DFT results

Within hybrid DFT (HSE06), Nb3VO8 (Cmmm) is found to have a net spin moment of 0.3 Bohr magnetons per atom.

cubic strontium titanate (Pm$\bar{3}$m) (at 7.5 GPa) was studied in DFT (r2SCAN), where its effective mass of electrons equals 0.60 m0. In the lab, SrTiO3 (Pm-3m) shows an electron mass of 1.3 m_e (density-of-states, degenerate n-type, Schottky barrier tunnelling).

Within PET-OMat-S (machine-learned potential), Pt2 Se3 Zn1 (P$\bar{3}$m1) is found to have a min. optical phonon freq. at Γ (imag. as negative) of 68.09 cm^-1.

Within DFT (r2SCAN), B1 C1 In1 (P6$_{3}$/mmc) is found to have a volume of 12 Å^3/atom.

Within DFT (r2SCAN), As2 Hf1 Mo1 O2 (C2/m) is found to have an enthalpy of formation of -1.5 eV per atom.

Within DFT-PBEsol, fluorite CdF2 (Fm-3m) (remark: without LO-TO splitting) is found to have a highest Γ-point phonon frequency of 301 cm^-1. Experimentally, it has a highest zone-centre phonon of 315 cm⁻¹ (300 K, Raman scattering).

Within DFT-PBEsol, Al5 Co1 Ni2 Ru1 (Pmm2) is found to have a distance from ruthenium to the furthest atom in its first coordination sphere of 2.898 Å.

Within DFT-PBE, MnFePtPd5 (Pmmm) is found to have a net spin moment of 1.1 Bohr magnetons per atom.

Within PET-MAD-S 1.6 (machine-learned potential), SiS2 (P63/mmc) (remark: doubtful: it includes the strain energy of another functional's geometry) is found to have an energy per atom referenced to the I$\bar{4}$2d structure of 615.9 meV/atom.

In2Sb2S3Se3 (R3m) (at 1 GPa) was studied in PBE+D3(BJ), where its volume equals 24 Å^3/atom.

Within DFT-PBEsol, Al3 N2 P1 (P3m1) is found to have a mass density of 2.939 g/cc, an average nearest-neighbor distance ⟨d$_{NN}$⟩ of 1.968 Å, a lattice parameter a of 3.291 Å, a c of 8.431 Å and a mean first-shell distance ⟨R⟩ for the Al site of 1.959 Å.

Within rigid-ion Morse (force field), Mg1 O3 Zn2 (Cmc2$_{1}$) (-1.6% uniaxial strain along [010]) is found to have an E$_{strained}$ − E$_{unstrained}$ of 0.885 meV/atom and a uniaxial tensile stress (negative in compression) of -1.487 GPa.

rock salt niobium carbide was studied in PW91, where its mean density of states in a window of roughly ±0.2 eV centred on E$_{F}$ equals 0.376 states/eV per atom, its average Fermi velocity equals 7.934 10⁵ m/s, its Voigt–Reuss–Hill shear modulus equals 209.1 GPa, its Young's modulus (Voigt–Reuss–Hill average) equals 509.3 GPa, its c$_{11}$ equals 659.9 GPa and its c$_{12}$ equals 121.5 GPa. In the lab, it shows a shear modulus of 198 GPa (room-temperature experiment of Brown et al. 1966), a Young's modulus of 580 GPa, a C11 of 620 GPa (rock salt, single crystal) and a C12 of 200 GPa (rock salt, single crystal).

Within GLLB-SC, As1 Cl1 F4 Sn4 (Cm) (at 1.5 GPa) is found to have a calculated VBM–CBM gap of 0.7 eV.

MgO (Fm-3m) was studied in revPBE+D3(BJ), where its calculated E$_{g}$^dir equals 5.023 eV. Experimentally, it has a band gap of 7.8 eV (rock-salt, approximate).

Within optB88-vdW, lithium metatitanate (C2/c) (-2.4% biaxial strain in the (001) plane) is found to have a calculated VBM–CBM gap of 2.5 eV.

Co1 Ni6 Pt1 Si8 (Pm) was studied in DFT-PBEsol, where its enthalpy of formation equals -0.6 eV per atom.

Within DFT (r2SCAN), As1 Hg2 In1 (P6$_{3}$/mmc) (at 2 GPa) is found to have a calculated VBM–CBM gap of 0.0 eV.

F6 Fe1 K1 Tl2 (Fm$\bar{3}$m) was studied in PBE+U, where its lattice parameter a equals 9.021 Å.

F14 Ge1 Si1 Tl6 (Cmmm) (at 4.5 GPa) was studied in LAK, where its effective mass of electrons equals 0.48 m0.

Within DFT (LDA), tungsten disulfide (P6$_{3}$/mmc) (+4.5% uniaxial strain along [1-100]) is found to have an E$_{strained}$ − E$_{unstrained}$ of 24.75 meV/atom and a uniaxial tensile stress (negative in compression) of 10.11 GPa.

Within PBE+D3, InGa3Se4 (P3m1) (remark: doubtful: it includes the strain energy of another functional's geometry) is found to have an enthalpy of formation of -0.6 eV per atom.

Within DFT-PBE, Nb2RuIrO8 (Cmmm) (+3% uniaxial strain along [010]) is found to have a net spin moment of 0.1 Bohr magnetons per atom.

Within DFT-PBE, L12 NbRu$_{3}$ is found to have a volume of 15 Å^3/atom.